## TiW2Si2C5 (R3m)
DFT-PBE results
volume per atom: 12 Å³ per atom

## PdSi4TiZr2 (Pm, monoclinic), ε_biax = -3.6% in the (001) plane, all other strains zero
DFT-PBEsol results
theoretical energy gap: 0.0 eV

## CdO3Zn2 (Cm, monoclinic), under uniaxial strain of -1.5% in the [100] direction
HSE06@PBE results
theoretical energy gap: 1.8 eV

## C2VW (Pmm2, orthorhombic)
vdW-DF-C09 results
lowest zone-center optical phonon frequency (negative if imaginary): 212.0 cm⁻¹

## NiS8Ta4 (P-3m1, trigonal)
PBE+D3(BJ) results
mean density of states in a window of roughly ±0.4 eV centred on E_F: 0.561 states/eV per atom

## Cl6FeK3Na (R-3m, rhombohedral)
DFT-PBEsol results
volume per atom: 28 Å³ per atom
experiment: Cl6FeK3Na (R-3c): volume = 26.34 Å³/atom (293 K, diffraction)

## B2 RuSc, +0.75% (001) biaxial strain
DFT-PBE results
volume per atom: 17 Å³ per atom
experiment: unstrained RuSc (Pm-3m): volume = 16.43 Å³/atom (diffraction)

## La-123 (Pmmm, orthorhombic)
DFT-PBEsol results
volume per atom: 14 Å³ per atom

## ClNiPZn (I-4m2, tetragonal)
MACE-MPA-0 (machine-learned potential) results
bulk modulus: 75 GPa

## Mo2S3Se (Pmm2), +2.4% biaxial strain in the (010) plane
PBE+D3(BJ) results
cell length a: 3.256 Å
lattice constant b: 12.17 Å
cell length c: 5.636 Å
theoretical density: 5.460 g/cm^3
mean nearest-neighbour (NN) spacing: 2.435 Å
shortest center-to-vertex distance in the Mo coordination polyhedron: 2.404 Å

## BiSSbTe2 (Pm, monoclinic)
DFT-PBEsol results
cell length a: 7.255 Å
lattice constant b: 4.199 Å
cell length c: 10.36 Å
theoretical density: 6.724 g/cm^3
mean nearest-neighbour (NN) spacing: 2.828 Å
β (conventional cell): 104.7 degrees

## Y2Sc2InN5 (I4mm), -1% biaxial strain in the (001) plane
DFT-r2SCAN results
theoretical energy gap: 0.7 eV

## BiGaSe2Te (P3m1, trigonal)
DFT-r2SCAN results
remark: doubtful: it includes the strain energy of another functional's geometry
enthalpy of formation: -0.3 eV per atom

## GaAlP2 (P3m1), at 6 GPa
DFT-PBEsol results
volume per atom: 19 Å³ per atom

## NbVZn4 (P63/mmc, hexagonal)
DFT-PBE results
max. atomic spin moment m_s: 1.090 Bohr magnetons

## AlC4Nb6Si (P-6m2, hexagonal)
PET-MAD-S 1.6 (machine-learned potential) results
volume per atom: 13 Å³ per atom

## SbNbTe4 (Imma)
PET-OMAD-S (machine-learned potential) results
remark: without LO-TO splitting
highest-frequency Γ mode without LO–TO splitting: 214 cm⁻¹

## Pb4Sn3Te7 (C2/m, monoclinic), under uniaxial strain of +1% in the [100] direction
MACE-MPA-0 (machine-learned potential) results
strain energy E_s: 0.746 meV atom⁻¹
uniaxial stress (tension positive): 0.693 GPa

## beta-Si3N4 (P63/m), +3% uniaxial strain along [0001]
DFT-HSE06 results
theoretical smallest valence-to-conduction band gap at the same k-point: 5.479 eV
experiment: unstrained Si3N4 (Fd-3m): band gap = 5.05 eV

## Co4GeMn2Sb (R-3m, rhombohedral), -3% (0001) biaxial strain
PET-OMat-S (machine-learned potential) results
strain energy E_s: 26.74 meV atom⁻¹
average in-plane stress (σ_xx + σ_yy)/2 (tensile > 0): -11.62 GPa

## WMoS4, sheet, -1.5% biaxial strain in its plane
DFT-PBE results
E_vac − E_VBM: 5.7 eV

## HfO2PbS (P4/mmm, tetragonal), at 12 gigapascals
HSE06@PBE results
theoretical smallest valence-to-conduction band gap at the same k-point: 1.908 eV

## F3Nb2O2 (C2/c, monoclinic), +1% (001) biaxial strain
DFT-PBEsol results
volume per atom: 13 Å³ per atom
experiment: unstrained F3Nb2O2 (C2/c): volume = 12.79 Å³/atom (296 K, diffraction)

## AgBiO2 (R-3m, rhombohedral), +1.5% (0001) biaxial strain
PBE+D3(BJ) results
lowest zone-center optical phonon frequency (negative if imaginary): 35.30 cm⁻¹
orientationally averaged electronic relative permittivity ε_r,∞: 6.444
orientationally averaged refractive index in the long-wavelength limit: 2.538
optical birefringence (extraordinary minus ordinary): -0.292